Computed values

cubic Fr2NaAsBr6 (Fm-3m), titanium-for-arsenic substitution (TiAs), on 1 of 4 sublattice sites | OFR2 (remark: doubtful: the run may have ended in a false, metastable or unconverged electronic or spin state) | computed largest energy gap near the Fermi level 2.025 eV | computed occupied-unoccupied gap 0.000 eV
BaN3Cl (P21/m), neutral N-on-Cl antisite, 30-atom cell | GGA-PBEsol (remark: doubtful) | computed largest energy gap near the Fermi level 1.742 eV
KSrNb2O6F (Immm), Ti substituting for Nb, 1 in 8 | HISS | computed largest energy gap near the Fermi level 3.771 eV | computed occupied-unoccupied gap 0.000 eV
monoclinic BiS2 (C2/m), tellurium-for-sulfur substitution (TeS) (site 4 of 4), on 1 of 24 sublattice sites | HISS | computed largest energy gap near the Fermi level 1.874 eV | computed occupied-unoccupied gap 1.874 eV; vs experiment: undoped BiS2 (C2/m): optical gap 1.1 eV (at an unstated temperature, by UV-Vis-NIR spectroscopy)
monoclinic In3Ga4AsSb6 (Cm) | CAM-B3LYP | computed largest energy gap near the Fermi level 1.031 eV | computed occupied-unoccupied gap 1.031 eV
HgAsP (P3m1), Sb substituting for P, 1 in 9 | DD-r2SCANH | computed largest energy gap near the Fermi level 0.544 eV | computed occupied-unoccupied gap 0.544 eV
cubic K4BaU3O12 (Im-3m), plutonium-for-uranium substitution (PuU), on 1 of 6 sublattice sites | HISS (remark: doubtful) | computed largest energy gap near the Fermi level 3.869 eV
monoclinic Ta2SnO6 (C2/c), bismuth-for-tin substitution (BiSn), on 1 of 4 sublattice sites | HSE06 hybrid DFT | computed largest energy gap near the Fermi level 3.016 eV | computed occupied-unoccupied gap 0.000 eV